ZnHf2N (space group P63/mmc, No. 194); HSE12s; density of states within about 0.2 eV of the Fermi energy: 0.293 states/eV per atom
scrutinyite (PbO2); DFT-HSE06; V/N: 13.5 Å^3/atom; vs lab value: volume = 13.49 Å³/atom (diffraction)
LiO4Cl (space group I-42m, No. 121); OFR2; V/N: 11.4 Å^3/atom; vs lab value: LiO4Cl (Pnma): volume = 11.91 Å³/atom (173 K, diffraction)
ordered Mg0.5Zn0.5S0.25Te0.75 (space group Pmm2, No. 25), on the lattice of Mg2Cd2STe3; DFT-r2SCAN (remark: doubtful: two programs disagree under PBEsol); lowest optical phonon frequency at Γ (imaginary shown as negative): -32.87 1/cm
InAgAt4 (space group I-4, No. 82), +1.6% biaxial strain in the (001) plane; DFT-r2SCAN; strain-induced change in total energy: 0.423 meV per atom; mean in-plane stress (negative in compression): 0.088 GPa
ordered In0.5Ga0.5BN2 (space group Amm2, No. 38); DFT-r2SCAN; CBM effective mass: 0.27 m0
SnLi2MgSSe3 (space group Cm, No. 8); BEEF-vdW; V/N: 25.3 Å^3/atom
Y3PdAl5 (space group P-62m); rSCAN; V/N: 20.6 Å^3/atom
Al2Co3 (space group R-3m, No. 166); DFT-PBEsol; lowest optical phonon frequency at Γ (imaginary shown as negative): 107.4 1/cm
S (space group Cmcm, No. 63), at 4 GPa; r²SCAN+D3(BJ); lowest optical phonon frequency at Γ (imaginary shown as negative): 89.21 1/cm
Al2B3P5 (space group Imm2); HSEsol; calculated minimum direct band gap: 0.818 eV
IrMn5 (space group C2/m, No. 12); PBEsol+DMFT (remark: not the ground state); largest screened d-shell local moment in the paramagnetic phase: 1.076 μ_B; maximum instantaneous local moment of a d shell: 2.306 μ_B; ratio of the quasiparticle effective mass to the band mass: 2.057